Formula & Space group & System & expt. & Method & Result \\
\hline
ScSi2NbO8 & I-4m2 & - & - & GGA-PBE & lattice constant a 6.549 Å; lattice constant c 5.959 Å \\
BaPbNb2O6 & P4/mmm & - & - & GGA-PBEsol & lattice constant a 4.058 Å; lattice constant c 8.124 Å \\
6H-ZnS & P63mc & Mg substituting for Zn (site 2 of 3), 1 in 18 & - & r²SCAN & lattice constant a 3.817 Å; lattice constant c 18.73 Å; mean distance from the doped site to its 4 nearest neighbours 2.417 Å; change in volume per atom 0.871 % \\
Hg3Li & P6_3/mmc, No. 194 & - & a = 6.24, c = 4.79 Å (Ni3Sn type) & DFT-LDA & lattice constant a 6.177 Å; lattice constant c 4.664 Å; density 13.12 g/cm³; mean distance to the nearest neighbour 2.906 Å; shortest distance between two atoms 2.906 Å \\
N6Ti5Zr & P-3m1, No. 164 & - & - & GGA-PBEsol & lattice constant a 3.014 Å; lattice constant c 14.80 Å \\
CdMgSTe & P3m1, No. 156 & - & - & GGA-PBEsol & lattice constant a 4.324 Å; lattice constant c 7.050 Å; density 4.311 g/cm³; mean distance to the nearest neighbour 2.548 Å; shortest distance between two atoms 2.434 Å \\
B20 manganese silicide & - & Zn-on-Si substitution, 6.25% Zn substitution & - & GGA-PBEsol & lattice constant a 4.486 Å; mean distance from the doped site to its 13 nearest neighbours 2.593 Å; change in volume per atom 0.960 % \\
CoFe7Ni6 & P4/mmm, No. 123 & - & - & GGA-PBEsol & lattice constant a 2.465 Å; lattice constant c 24.74 Å \\
SnPtTe4 & P2/m & - & - & PBE+D3(BJ) & lattice constant a 5.375 Å; lattice constant b 4.142 Å; lattice constant c 7.267 Å \\
MgO2Zn & C2/m, No. 12 & - & - & GGA-PBE & lattice constant a 13.22 Å; lattice constant b 3.043 Å; lattice constant c 6.065 Å; density 5.106 g/cm³; mean distance to the nearest neighbour 2.129 Å; β of the conventional cell 103.3 ° \\
GaIn3SSe3 & P3m1, No. 156 & Cd-on-Ga substitution, -1.6% biaxial strain in the (0001) plane (indexed on the ordered cell), 1 in 4 & - & PBE+D3(BJ) & lattice constant a 3.863 Å; lattice constant c 16.29 Å; mean distance from the doped site to its 4 nearest neighbours 2.647 Å; change in volume per atom -1.179 % \\
F2NbS & P4/mmm, No. 123 & Sc-on-Nb substitution, substitution level 1/8 & - & GGA-PBEsol & lattice constant a 4.051 Å; lattice constant c 4.702 Å; mean distance from the doped site to its 4 nearest neighbours 2.046 Å; change in volume per atom 0.419 % \\
Zr2Ga & I4/mcm & Ge substituting for Ga, 25% Ge & - & r²SCAN & lattice constant a 6.683 Å; lattice constant c 5.441 Å; mean distance from the doped site to its 10 nearest neighbours 2.834 Å; change in volume per atom -0.470 % \\
SSe3Sn2 & P-3m1, No. 164 & - & - & PBE+D3(BJ) & lattice constant a 3.798 Å; lattice constant c 23.82 Å \\
MgO6Sn5 & Pmm2, No. 25 & - & - & PBE+D3(BJ) & lattice constant a 3.811 Å; lattice constant b 11.61 Å; lattice constant c 4.721 Å; density 5.673 g/cm³; mean distance to the nearest neighbour 2.149 Å; mean spacing of the layers 4.721 Å \\
AgHf2 & I4/mmm, No. 139 & - & - & GGA-PBE & lattice constant a 3.216 Å; lattice constant c 12.03 Å; density 12.41 g/cm³; mean distance to the nearest neighbour 3.021 Å; shortest distance between two atoms 3.021 Å \\
Si2TaY & Pmc2_1, No. 26 & - & - & r²SCAN & lattice constant a 3.805 Å; lattice constant b 5.346 Å; lattice constant c 7.003 Å \\
Mg3ZnO4 & Cmmm & - & - & GGA-PBEsol & lattice constant a 5.971 Å; lattice constant b 8.451 Å; lattice constant c 2.992 Å; density 4.450 g/cm³; mean distance to the nearest neighbour 2.101 Å; mean distance from O to its 6 nearest neighbours 2.113 Å \\
Al2AsInP2 & P3m1, No. 156 & Cd-on-In substitution, 11.1% Cd substitution & - & r²SCAN & lattice constant a 3.991 Å; lattice constant c 9.940 Å; mean distance from the doped site to its 4 nearest neighbours 2.552 Å; change in volume per atom -0.299 % \\
WMoS3Se & P3m1 & Re substituting for Mo, 1 in 4 & - & PBE+D3(BJ) & lattice constant a 3.191 Å; lattice constant c 12.20 Å; mean distance from the doped site to its 6 nearest neighbours 2.387 Å; change in volume per atom 0.043 % \\
MgPbSSe & R3m, No. 160 & - & - & GGA-PBE & lattice constant a 4.035 Å; lattice constant c 20.30 Å \\
Co3FeGeNi3 & P4mm, No. 99 & Mn-on-Fe substitution, substitution level 1/4 & - & GGA-PBEsol & lattice constant a 3.512 Å; lattice constant c 6.955 Å; mean distance from the doped site to its 12 nearest neighbours 2.462 Å; change in volume per atom -0.177 % \\
In2S2Se & Cc, No. 9 & - & - & GGA-PBEsol & lattice constant a 12.15 Å; lattice constant b 6.974 Å; lattice constant c 7.410 Å; β of the conventional cell 122.8 ° \\
AlAsIn2N2 & Pm, No. 6 & Zn-on-Al substitution (site 1 of 2), substitution level 1/4 & - & GGA-PBEsol & lattice constant a 6.456 Å; lattice constant b 3.485 Å; lattice constant c 9.041 Å; mean distance from the doped site to its 3 nearest neighbours 2.171 Å; change in volume per atom 0.138 % \\
B20 ruthenium monosilicide & - & - & a = 4.707 Å (B20) & GGA-PBE & lattice constant a 4.736 Å \\
Cd5S2SeTe2 & Cm, No. 8 & P-on-S substitution (site 2 of 2), substitution level 1/6 & - & r²SCAN & lattice constant a 7.528 Å; lattice constant b 4.349 Å; lattice constant c 18.34 Å; mean distance from the doped site to its 4 nearest neighbours 2.505 Å; change in volume per atom -0.335 % \\
aluminum oxide chloride & Pmmn, No. 59 & - & a = 3.61, b = 3.62, c = 7.67 Å (diffraction, on the paper's own axes), density 2.6 g/cm³ (powder, X-ray density, X-ray diffraction) & r2SCAN+D3(BJ) & lattice constant a 3.134 Å; lattice constant b 3.610 Å; lattice constant c 7.758 Å; density 2.968 g/cm³; mean distance to the nearest neighbour 2.000 Å; mean spacing of the layers 7.758 Å \\
Ag2Li & - & (001)-oriented slab, t_film ≈ 14 Å, surface ∥ parent {0001}_hex & - & GGA-PBEsol & lattice constant a 2.834 Å; lattice constant b 4.847 Å; mean distance to the nearest neighbour 2.767 Å; height between the outermost atoms 11.79 Å \\
SeTe & C2, No. 5 & - & - & GGA-PBEsol & lattice constant a 13.28 Å; lattice constant b 4.160 Å; lattice constant c 7.238 Å; β of the conventional cell 123.0 ° \\
Cu2GaInTe4 & I-4, No. 82 & - & - & r²SCAN & lattice constant a 6.136 Å; lattice constant c 12.25 Å \\
clausthalite (lead(II) selenide) & - & - & a = 6.125 Å (cubic), density 8.26 g/cm³ (rock salt) & r²SCAN & lattice constant a 6.170 Å; density 8.092 g/cm³; mean distance to the nearest neighbour 3.085 Å; shortest distance between two atoms 3.085 Å \\
BO4V & I-4, No. 82 & - & - & GGA-PBEsol & lattice constant a 4.973 Å; lattice constant c 7.246 Å \\